We ran PBEsol on Ni5Si (space group C2/m, monoclinic) and found that its total magnetic moment per atom is 0.05 μB per atom.
In the lab, PdSn4 (Ccce) shows a = 6.442, b = 11.445, c = 6.389 Å (diffraction, on the paper's own axes). We ran r²SCAN on PdSn4 (space group Ccce, orthorhombic) (+3% uniaxial strain along [100]) and found that its lattice constant a is 6.678 Å, its b-axis length is 11.61 Å, its lattice parameter c is 6.310 Å, its ρ is 7.896 g/cm³, its average nearest-neighbor distance is 2.819 Å and its minimum first-shell distance around Pd is 2.819 Å.
As measured, Ga0.2In0.8P (alloy, F-43m) has a band gap of 1.54 eV (single crystal, 300 K, direct, absorption). When In4GaP5 (space group I-4) is calculated with PBEsol, the calculated E_g^dir is 0.762 eV.
When Bi2Se3 (R-3m) is measured, the hole mass is 0.12 m_e. When Bi2Se3 (dibismuth triselenide) (space group P31c, trigonal) is calculated with PBEsol+D3(BJ) (remark: doubtful), the directionally averaged hole effective mass (harmonic mean) is 0.707 m₀.
When BiPbTe3 (space group P-31m, trigonal) is calculated with MACE-MPA-0+D3(BJ) (machine-learned potential) (remark: doubtful: it relaxed to a cell whose proportions differ from the given one's by over 8%), the volume per atom is 35.1 Å^3/atom.
When SrPt2O6 (space group P-31m) is calculated with r²SCAN, the lattice constant a is 5.271 Å, the lattice parameter c is 5.300 Å, the ρ is 7.472 g/cm³ and the average nearest-neighbor distance is 2.039 Å.
We ran PET-OMAD-S (machine-learned potential) on Cd2S4TeZn3 (space group R3m, rhombohedral) and found that its volume per atom is 22.9 Å^3/atom.
We ran HSE06 on Cu2HfSe5Sr2 (space group C2/m, monoclinic) and found that its calculated E_g^dir is 1.060 eV.
When Au2GaMg2 (space group Immm, orthorhombic) (+1% biaxial strain in the (010) plane) is calculated with PBEsol, the average DOS within approximately ±0.2 eV of the Fermi level is 0.293 states/eV per atom, the strain energy per atom is 1.181 meV/atom and the average in-plane stress (tensile positive) is 1.061 GPa.
When Ir2NbO8V (space group Pmmm, orthorhombic) is calculated with PBEsol, the ρ is 8.520 g/cm³, the average nearest-neighbor distance is 1.962 Å, the lattice constant a is 3.067 Å, the b-axis length is 6.437 Å and the lattice parameter c is 6.478 Å.
We ran PBEsol on Rh7Sn3 (space group C2/m) (+1.5% uniaxial strain along [010]) and found that its average DOS within approximately ±0.2 eV of the Fermi level is 0.690 states/eV per atom, its strain energy per atom is 1.764 meV/atom and its uniaxial tensile stress (negative in compression) is 2.454 GPa.
When Bi3SbS3 (space group P21/m) (+2% biaxial strain in the (100) plane) is calculated with PBEsol, the electron effective mass is 0.11 m₀.
When MgSiN2 (magnesium silicon nitride) (space group Cm, monoclinic) is calculated with r²SCAN (remark: doubtful), the electron effective mass is 0.62 m₀.
When Ag2CdSiS2Se2 (space group C2) (-0.8% biaxial strain in the (001) plane) is calculated with PBEsol, the absorption edge at α = 10 μm⁻¹ is 2.266 eV, the reflectance at 589 nm is 27.54 %, the real part of the complex refractive index at 589 nm is 3.161, the Im(ñ) at 589 nm is 0.367, the real part of the complex refractive index at 193 nm is 2.093 and the Im(ñ) at 193 nm is 1.819.
When N6Ta5W3 (space group C2/m, monoclinic) is calculated with r2SCAN+SOC, the calculated VBM–CBM gap is 0.00 eV.
We ran r2SCAN+D3(BJ) on 1T-hafnium(IV) telluride (space group P-3m1, trigonal) (-1.6% uniaxial strain along [11-20]) and found that its volume per atom is 30.4 Å^3/atom.